{"formula": "hexagonal BaLa2V5", "sg": "P63/mmc, hexagonal", "xc": "GGA-PBE", "volume [Å³ per atom]": 24.6}
{"formula": "hexagonal Pt6GeSi2", "sg": "P-62m, hexagonal", "xc": "GGA-PBE", "volume [Å³ per atom]": 15.3}
{"formula": "hexagonal TaWAs2Cl2", "sg": "P-6m2, hexagonal", "case": "at 2 gigapascals", "xc": "r2SCAN+D3(BJ)", "volume [Å³ per atom]": 18.3}
{"formula": "orthorhombic Na2ZnBr4", "sg": "Pnma, orthorhombic", "observed": "volume 29.81 Å³/atom (diffraction)", "xc": "r²SCAN", "volume [Å³ per atom]": 29.5}
{"formula": "BaSrNbTiO6", "sg": "P4mm", "xc": "SevenNet-0 (machine-learned potential)", "volume [Å³ per atom]": 13.4}
{"formula": "Ta2VC3", "sg": "I4/mmm", "case": "+1.5% biaxial strain in the (001) plane", "xc": "LDA", "volume [Å³ per atom]": 10.4}
{"formula": "tetragonal KLaTi2O6", "sg": "P4/mmm, tetragonal", "case": "ε_biax = -2.4% in the (001) plane", "xc": "PET-OMat-S+D3(BJ) (machine-learned potential)", "volume [Å³ per atom]": 11.6}
{"formula": "cubic Ba2ZrHfO6", "sg": "Fm-3m, cubic", "xc": "r²SCAN", "volume [Å³ per atom]": 14.7}